DFT results

Q: What does r2SCAN meta-GGA give for ZrTiO4 in I41/a?
A: The r2SCAN-calculated ε_inf is 5.52.

Q: What does r2SCAN meta-GGA give for In4AsP3 in P-43m?
A: The r2SCAN-calculated ε_inf is 10.25.

Q: What does r2SCAN meta-GGA give for Nb3TeBr4Cl3 in P3m1?
A: The r2SCAN-calculated ε_inf is 5.93.

Task: estimate the r2SCAN meta-GGA result for HfTiNb2O6N2 in P-1.
Answer: r2SCAN-calculated ε_inf 7.27

Q: What does r2SCAN meta-GGA give for AgCuGa2Se4 in I-4, tetragonal?
A: The r2SCAN-calculated ε_inf is 8.95.

Task: estimate the r2SCAN meta-GGA result for Cu2B2SeS3 in C2.
Answer: r2SCAN-calculated ε_inf 8.08

Task: estimate the r2SCAN meta-GGA result for As2SeS2 in C2/c, monoclinic.
Answer: r2SCAN-calculated ε_inf 6.53

Q: What does r2SCAN meta-GGA give for CuAl2Si2As5 in P1, triclinic?
A: The r2SCAN-calculated ε_inf is 11.54.

Task: estimate the r2SCAN meta-GGA result for PbZnF6 in R-3, rhombohedral.
Answer: r2SCAN-calculated ε_inf 2.69

Task: estimate the r2SCAN meta-GGA result for γ-InSe in R3m, rhombohedral.
Answer: r2SCAN-calculated ε_inf 7.23
In the lab, InSe (R3m) shows an electronic permittivity of 7 (layered, along c, reflectivity).

Q: What does r2SCAN meta-GGA give for PtSnO4 in P2/m, monoclinic?
A: The r2SCAN-calculated ε_inf is 6.54.

Q: What does r2SCAN meta-GGA give for Mg5Al6O14 in P-1, triclinic?
A: The r2SCAN-calculated ε_inf is 2.92.